Simulation summary

[r2SCAN+rVV10] triclinic Cl10 H6 Pb4 Si4 (P-1): volume = 25 Å³/atom
[PBEsol] BaSc2Te4O12 (P-1), -3.6% uniaxial strain along [100]: volume = 16 Å³/atom
[PBEsol] orthorhombic C1 V3 (Cmcm): volume = 11 Å³/atom
[r2SCAN+rVV10] monoclinic Cs2 Ge2 Se5 (P2₁/c): volume = 37 Å³/atom
[HSE06] trigonal Al2 Ga1 Sb3 (P3m1): volume = 29 Å³/atom
[MS2] fcc Ir (Fm-3m), +1.5% biaxial strain in the (110) plane: volume = 14 Å³/atom; vs measured: unstrained Ir (Fm-3m): volume 14.15 Å³/atom (diffraction)
[optB88-vdW] FeB-type HfSi (Pnma): volume = 17 Å³/atom; vs measured: volume 16.97 Å³/atom (diffraction)
[MACE-MPA-0 (machine-learned potential)] Ag2CuAsO4 (P1): volume = 14 Å³/atom
[PET-OMat-S (machine-learned potential)] tetragonal Al5 Ni4 Pt1 (P4/mmm): volume = 13 Å³/atom
[Stillinger-Weber (force field)] orthorhombic Cd1 Hg3 S2 Se1 Te1 (Amm2): volume = 28 Å³/atom
[PBEsol] tetragonal Cl5 S1 Tl2 V1 (I4mm): volume = 24 Å³/atom
[vdW-DF3-opt1] tetragonal Al1 K1 Se2 (I-42d): volume = 28 Å³/atom
[MS-PBEl] trigonal C3 N3 Ta4 V2 (P3m1): volume = 10 Å³/atom
[r2SCAN] orthorhombic Al1 As2 Ga1 In2 P2 (Ima2): volume = 24 Å³/atom
[PBEsol] CeZnPO (R-3m), -0.75% biaxial strain in the (10-10) plane: volume = 17 Å³/atom
[r2SCAN] MgPb3S3Se (R3m): volume = 25 Å³/atom
[r2SCAN+SOC] tetragonal Al4 C5 Ta1 (I4/m): volume = 10 Å³/atom
[HSE06] Li2Se (Pn-3m): volume = 28 Å³/atom; vs measured: Li2Se (Fm-3m): volume 18.05 Å³/atom (diffraction)
[PET-MAD-S 1.6 (machine-learned potential)] rhombohedral Al4 B2 In1 N7 (R3m): volume = 10 Å³/atom
[PET-OMat-S+D3(BJ) (machine-learned potential)] orthorhombic C2 N2 (Pbca), -2% biaxial strain in the (001) plane: volume = 17 Å³/atom
[r2SCAN] monoclinic Pb1 Rh1 S1 (P2₁/c): volume = 20 Å³/atom
[PBEsol] orthorhombic B6 Nb5 (Cmmm), +1% uniaxial strain along [010]: volume = 11 Å³/atom
[LDA] U4ReOsAl6 (P-3m1), +1.5% uniaxial strain along [0001]: volume = 17 Å³/atom
[PET-MAD-S 1.6 (machine-learned potential)] NbPtCu4 (F-43m), +1.2% biaxial strain in the (001) plane: volume = 13 Å³/atom